Simulation summary

EuIn4 (#12) by DFT (PBEsol) → V/N 26.4 A^3/atom [experiment: volume = 27.29 Å³/atom (diffraction)]
In3GaSe3S (#160), neutral vacancy on the Se sublattice (site 1 of 3), 32-atom simulation cell by r2SCANh → calculated largest eigenvalue gap in the neighborhood of the Fermi level 1.003 eV, calculated occupied-unoccupied gap 1.003 eV
ScAs (#194), substitutional Mg impurity at the Sc site, substitution level 1/16 by DFT (r2SCAN) → substitution energy 2.21 eV
KV5S8 (#12), neutral vacancy on the vanadium sublattice (site 3 of 3), 28-atom simulation cell by hybrid DFT (HSE06) (remark: doubtful: the average over energy may be far from the value at the Fermi level itself, and can even change the other way) → DOS within ~0.4 eV of EF 0.041 states/eV per atom, near-EF spin polarization 99.61 %
monoclinic LaTaO4, substitutional Mo impurity at the Ta site, substitution level 1/4 by DFT (PBEsol) → total magnetization of the cell 0.999 Bohr magnetons, largest on-site spin moment 0.712 Bohr magnetons
PtNi2Cu3 (P-6m2), (11-20) surface, 7.7 Å film by DFT (PBEsol) → DOS within ~0.2 eV of EF 0.991 states/eV per atom, near-EF spin polarization -44.62 %, largest on-site spin moment 0.528 Bohr magnetons
A15 Nb3Al (#223) by AM05 → DOS within ~0.4 eV of EF 1.283 states/eV per atom
HfPtS3Se (Pm) by HSE03 → electron effective mass 0.44 mₑ
CdSbP (C2) by DFT (r2SCAN) → electron effective mass 0.23 mₑ
Cu3PS2Se2 (#31), substitutional I impurity at the Se site (site 1 of 2), substitution level 1/8 by PBEsol+D3(BJ) (remark: doubtful: it includes the strain energy of another functional's geometry) → substitution energy 0.41 eV
RuPt (P4/nmm) by WC (remark: doubtful: it includes the strain energy of another functional's geometry) → heat of formation -0.04 eV atom⁻¹
cubic double perovskite Sr2AlNbO6, substitutional As impurity at the Al site, substitution level 1/4 by hybrid DFT (HSE06) → calculated largest eigenvalue gap in the neighborhood of the Fermi level 2.255 eV, calculated occupied-unoccupied gap 2.255 eV